Simulation summary

Rb2PoCl6 (I4/m, #87), (101) face, 6.0 Å film by HSEsol => calculated electronic band gap 4.4 eV
Cu2HgSiSTe3 (Cm), In substituting for Hg, 1 in 4 by BEEF-vdW => ΔE_sub -0.2 eV
WMoS2Te2 (P2/m, #10), free-standing 2D crystal, 3 layers by GW (G0W0 from r2SCAN) => calculated smallest direct gap 1.806 eV
Ga4Al2N3P3 (P2, #3), zinc-for-aluminum substitution (Zn_Al) (site 1 of 2), 1 in 8 by optB86b-vdW (remark: doubtful: it includes the strain energy of another functional's geometry) => ΔE_sub 1.7 eV
TiRhZn (P-3m1) by PET-MAD-S 1.6 (machine-learned potential) => formation enthalpy -0.6 eV per atom
LiBa3Ta2O9 (P-3m1, #164) by BEEF-vdW => density of electronic states g(E) within roughly 0.4 eV on either side of the Fermi level 0.659 states/eV per atom
La2CoZnBi (P4/mmm, #123), magnesium-for-zinc substitution (Mg_Zn), 1 in 6 by DFT-PBEsol => ΔE_sub 0.2 eV
Zn4SSe3 (P-43m, #215) by DFT (LDA) => calculated max. energy gap near EF 1.210 eV, calculated E_gap (HOMO-LUMO) 1.210 eV
Bi2Ge3O9 (P63/m, #176), ruthenium-for-germanium substitution (Ru_Ge), 1 in 6 by DFT-PBEsol (remark: doubtful: it includes the strain energy of another functional's geometry) => ΔE_sub 3.2 eV
Rh5SiGe2 (Pmc21, #26) by DFT (r2SCAN) => average distance between Ge and its 6 nearest neighbours 2.470 Å
WTi2O6, film with its surfaces parallel to the (10-10) planes, about 13 Å thick (on the ordered crystal's own axes), with Mo for the outermost Ti by LDA+U => density of electronic states g(E) within roughly 0.2 eV on either side of the Fermi level 0.545 states/eV per atom, highest spin magnetic moment among all atomic sites 0.002 Bohr magnetons
La3Rh2AgIn3 (P-62m, #189) by DFT-PBEsol => formation enthalpy -0.6 eV per atom
alpha-CaF2, niobium-for-calcium substitution (Nb_Ca), 7.69% Nb by hybrid DFT (HSE06) => calculated max. energy gap near EF 6.730 eV; vs observed: undoped CaF2 (Fm-3m): band gap = 11.8 eV
BaPd2InGe (P4/nmm, #129), (100) face, 6.7 Å film by DFT (LDA) => work function Φ 3.3 eV
Mg2TaN3 (Cmc21, #36), (100) face, 15.2 Å film by hybrid DFT (HSE06) => calculated electronic band gap 3.8 eV
orthorhombic antiperovskite Sr3SiO, (100) face, 10.6 Å film by DFT (r2SCAN) => EA 1.6 eV
In5GaTeSe5, sheet by hybrid DFT (HSE06) (remark: doubtful) => ionisation energy 6.2 eV
CaGeSeO6 (P312, #149), (11-20) face, 7.3 Å film by DFT (LDA) (remark: doubtful: it includes the strain energy of another functional's geometry) => surface energy γ 1.4 J m-2
Sr2NbO4 (I4/mmm, #139), indium-for-niobium substitution (In_Nb), 1 in 5 by DFT-PBEsol => density of electronic states g(E) within roughly 0.4 eV on either side of the Fermi level 0.262 states/eV per atom
LuIrAl (P-62m, #189) by r2SCAN+SOC => density of electronic states g(E) within roughly 0.4 eV on either side of the Fermi level 0.575 states/eV per atom
InCrGaF6 (C2, #5) by hybrid DFT (HSE06) => calculated max. energy gap near EF 3.583 eV, calculated E_gap (HOMO-LUMO) 3.583 eV, highest spin magnetic moment among all atomic sites 3.362 Bohr magnetons
SnGe6Se2S3Te2 (Imm2) by DFT (r2SCAN) => formation enthalpy -0.1 eV per atom
Ca2HfIr3 (P63/mmc, #194), (10-10) face, 9.8 Å film by DFT (r2SCAN) => surface energy γ 1.4 J m-2
CuSn2GaO4 (C2/m), neutral Cu vacancy, 32-atom cell, from the pure elements by BEEF-vdW (remark: doubtful: it includes the strain energy of another functional's geometry) => energy of formation 1.0 eV